{"compound": "tetragonal Ca2LiPSe", "space_group": "P4/mmm, #123", "system": "biaxially strained by -1.5% in the (001) plane", "method": "evGW0@r2SCAN", "computed direct gap Eg,dir [eV]": 2.804}
{"compound": "orthorhombic ordered Sn0.25Si0.75", "space_group": "Imm2, #44", "system": "uniaxial [001] strain of +1.6%, laterally clamped", "method": "PBEsol", "strain-induced change in total energy [meV per atom]": 2.560, "applied uniaxial stress (σ > 0 for tension) [GPa]": 2.197}
{"compound": "tetragonal ordered AgBr0.2I0.8", "space_group": "I4/mmm, #139", "system": "biaxially strained by +2% in the (110) plane", "method": "CHGNet 0.3.0+D3(BJ) (machine-learned potential)", "strain-induced change in total energy [meV per atom]": 2.335, "mean in-plane stress (negative in compression) [GPa]": 0.638}
{"compound": "cubic intermetallic CaMgLaAg", "space_group": "F-43m, #216", "method": "PET-MAD-S 1.6 (machine-learned potential)", "lowest optical-branch frequency at the BZ center (negative for an imaginary mode) [1/cm]": 68.04}
{"compound": "CaMgGe", "space_group": "P63mc", "method": "PET-OMAD-S (machine-learned potential)", "remark": "without LO-TO splitting", "top zone-centre optical mode [1/cm]": 282}
{"compound": "tetragonal intermetallic PtAu2Cu4", "space_group": "I4/mmm, #139", "method": "EAM (force field)", "remark": "doubtful: it relaxed to a cell whose proportions differ from the given one's by over 8%", "atomic volume [A^3/atom]": 14.9}
{"compound": "PdSe2F", "space_group": "C2221", "method": "r²SCAN", "unit-cell parameter a [angstrom]": 6.556, "unit-cell edge length b [angstrom]": 7.825, "length of lattice vector c [angstrom]": 5.947, "ρ_calc [g/cm³]": 6.169, "⟨dNN⟩ [angstrom]": 2.230, "d_min(Se–first shell) [angstrom]": 2.264}
{"compound": "rhombohedral As2Ga7P5", "space_group": "R3m, #160", "method": "PBEsol", "bulk modulus [GPa]": 80}
{"compound": "cubic sodium indium gallium fluoride (NaIn2GaF6)", "space_group": "Fm-3m, #225", "method": "r²SCAN", "mean electronic dielectric constant ε∞": 3.292, "n∞ (orientational average)": 1.814, "birefringence Δn (ne − no)": 0.000}
{"compound": "monoclinic cesium strontium magnesium sulfide (Cs2SrMg2S4)", "space_group": "C2/m, #12", "system": "biaxially strained by -1.6% in the (001) plane", "method": "PBEsol", "remark": "without LO-TO splitting", "top zone-centre optical mode [1/cm]": 392}
{"compound": "orthorhombic scandium indium aluminum nitride (Sc2In3AlN6)", "space_group": "Cmmm, #65", "method": "HSE06", "E_f [eV atom⁻¹]": -0.67}
{"compound": "orthorhombic Cs2GeP2", "space_group": "Ibam, #72", "method": "r²SCAN", "lowest optical-branch frequency at the BZ center (negative for an imaginary mode) [1/cm]": 39.28}
{"compound": "YTeCl", "space_group": "P4/nmm", "method": "MS2", "atomic volume [A^3/atom]": 25.2}
{"compound": "tetragonal intermetallic Fe5Ni", "space_group": "P4/mmm, #123", "system": "uniaxial strain ε = -1.5% along [001]", "method": "r²SCAN", "remark": "not the ground state", "atomic volume [A^3/atom]": 11.7}
{"compound": "orthorhombic lead cadmium telluride (Pb3CdTe4)", "space_group": "Pmmm, #47", "system": "biaxially strained by +2% in the (001) plane", "method": "BEEF-vdW", "computed energy band gap [eV]": 0.00}
{"compound": "GaAl3As4", "space_group": "P-43m", "system": "-3% biaxial strain in the (001) plane", "method": "PBEsol", "lowest optical-branch frequency at the BZ center (negative for an imaginary mode) [1/cm]": 72.45, "orientation-averaged phonon thermal conductivity at 300 K [W/m-K]": 39.93, "basal-plane (⊥ c) lattice thermal conductivity at T = 300 K [W/m-K]": 38.56, "c-axis κ_lat at 300 K [W/m-K]": 42.65, "Tr(κL)/3 at 300 K with zero isotopic mass variance [W/m-K]": 40.31}
{"compound": "InGa3AlSb5", "space_group": "R3m", "system": "+2% biaxial strain in the (0001) plane", "method": "GAM", "atomic volume [A^3/atom]": 33.8}
{"compound": "La2Rh3Ge", "space_group": "R-3m", "method": "HSE06", "computed energy band gap [eV]": 0.00}
{"compound": "SnHfSiGeO7", "space_group": "P1", "method": "optB88-vdW", "computed direct gap Eg,dir [eV]": 3.142}
{"compound": "tetragonal SbSc2Se", "space_group": "P4/mmm, #123", "system": "at the lattice parameters of Sc2AsSe", "method": "r²SCAN", "⟨dNN⟩ [angstrom]": 2.733, "average nearest-neighbor distance at the 6-coordinate Sb site [angstrom]": 2.735}
{"compound": "orthorhombic AsPTaV", "space_group": "Imm2, #44", "method": "HSE06", "D(E) averaged from about 0.2 eV below to about 0.2 eV above EF [states/eV per atom]": 0.146}
{"compound": "trigonal calcium rhodium oxide (CaRh2O6)", "space_group": "P-31m, #162", "method": "MS1", "spin polarization P close to the Fermi level [%]": -99.65, "maximum local spin moment [Bohr magnetons]": 0.897}
{"compound": "cubic intermetallic LiZrPtTl", "space_group": "F-43m, #216", "method": "PET-OMat-S (machine-learned potential)", "atomic volume [A^3/atom]": 17.9}
{"compound": "tetragonal C5Si3Ti2", "space_group": "I-4m2, #119", "method": "BEEF-vdW", "me* [m₀]": 0.48}
{"compound": "rhombohedral lead germanide (PbGe4)", "space_group": "R3m, #160", "method": "PET-OMat-S (machine-learned potential)", "remark": "metallic, and in good metals electrons carry most of the heat; the lattice part leaves out scattering by electrons, so may be too high", "lowest optical-branch frequency at the BZ center (negative for an imaginary mode) [1/cm]": 23.32, "orientation-averaged phonon thermal conductivity at 300 K [W/m-K]": 4.604, "basal-plane (⊥ c) lattice thermal conductivity at T = 300 K [W/m-K]": 6.138, "c-axis κ_lat at 300 K [W/m-K]": 1.536, "Tr(κL)/3 at 300 K with zero isotopic mass variance [W/m-K]": 4.899}
{"compound": "monoclinic Cd4Hg2S3Se2Te", "space_group": "C2, #5", "system": "pressurized to 6 GPa", "method": "HSE06", "atomic volume [A^3/atom]": 25.8}
{"compound": "tetragonal titanium chromium nitride (TiCrN)", "space_group": "P4/nmm, #129", "method": "PBEsol", "atomic volume [A^3/atom]": 10.1}
{"compound": "epsilon-Fe2N-type CV2", "method": "rSCAN", "atomic volume [A^3/atom]": 10.8, "observed": "CV2 (Pbcn): volume = 10.99 Å³/atom (diffraction)"}
{"compound": "cubic intermetallic CaAgBi", "space_group": "F-43m, #216", "method": "PBEsol", "E_f [eV atom⁻¹]": -0.56}
{"compound": "tetragonal intermetallic Mg6ZnGa", "space_group": "I4/mmm, #139", "method": "SevenNet-0 (machine-learned potential)", "remark": "without LO-TO splitting", "top zone-centre optical mode [1/cm]": 201}
{"compound": "rhombohedral yttrium tungsten oxide (Y6WO12)", "space_group": "R-3, #148", "method": "BEEF-vdW", "computed energy band gap [eV]": 3.08}
{"compound": "tetragonal NOTa", "space_group": "I4_1md, #109", "system": "biaxially strained by -1.5% in the (001) plane", "method": "r²SCAN", "unit-cell parameter a [angstrom]": 3.849, "length of lattice vector c [angstrom]": 10.51, "ρ_calc [g/cm³]": 9.003, "⟨dNN⟩ [angstrom]": 1.950, "d_min(N–first shell) [angstrom]": 1.960, "longest N bond length in the first coordination shell [angstrom]": 2.037}